DFT results

Compound & Symmetry & System & Method & Remark & Result & experimental value \\
\hline
LuHfNbAl & Pmm2 & - & PET-MAD-S 1.6 (machine-learned potential) & - & formation energy -0.08 eV/atom & - \\
ordered Mg0.25Cd0.75O & P3m1 & - & r2SCAN & - & formation energy -1.58 eV/atom & - \\
V2TiHfN4 & P2/m & (001)-plane biaxial strain: +2% & MACE-MPA-0 (machine-learned potential) & - & cell volume per atom 9.8 Å³ per atom & - \\
rhombohedral CrCl3 & R-3 & - & vdW-DF-C09 & - & maximum site-projected spin moment 2.824 μ_B & ordered moment 2.86 μB (single crystal, for Cr, 5.5 K, single-crystal neutron diffraction) \\
InAu & P4/mmm & uniaxial strain ∥ [001]: +2% & PBE & - & calculated band gap 0.00 eV & unstrained InAu (phase not stated): band gap 0 eV (a metal, no gap) \\
VHf3S8 & P-3m1 & (0001)-plane biaxial strain: +1% & rVV10 & - & net magnetization 0.08 μ_B/atom & - \\
Pt4S3Se4Te & Pm & (001)-plane biaxial strain: -1% & rev-vdW-DF2 & doubtful: the gap is so narrow that the bands may be crossed or inverted & calculated band gap 0.02 eV & - \\
anatase TiO2 & I41/amd & +1% biaxial strain in the (001) plane & LDA & - & lowest q = 0 optical phonon frequency ν_opt (minus sign if imaginary) 141.8 cm^-1 & - \\
ordered CdS0.8Te0.2 & R3m & uniaxial strain ∥ [0001]: +0.75% & PBEsol & - & average transverse strain -0.232 % & - \\
ilmenite-type SnCdO3 & - & - & MACE-MPA-0+D3(BJ) (machine-learned potential) & - & cell volume per atom 13.2 Å³ per atom & - \\
ZrSe2 & - & nanosheet & GFN1-xTB (tight binding) & - & calculated minimum direct energy gap 0.675 eV & - \\
L10 PtCo & - & pressure: 4.5 GPa & PBEsol & - & net magnetization 1.09 μ_B/atom & PtCo (P4/mmm) at ambient pressure: net moment 1.2 μB/atom \\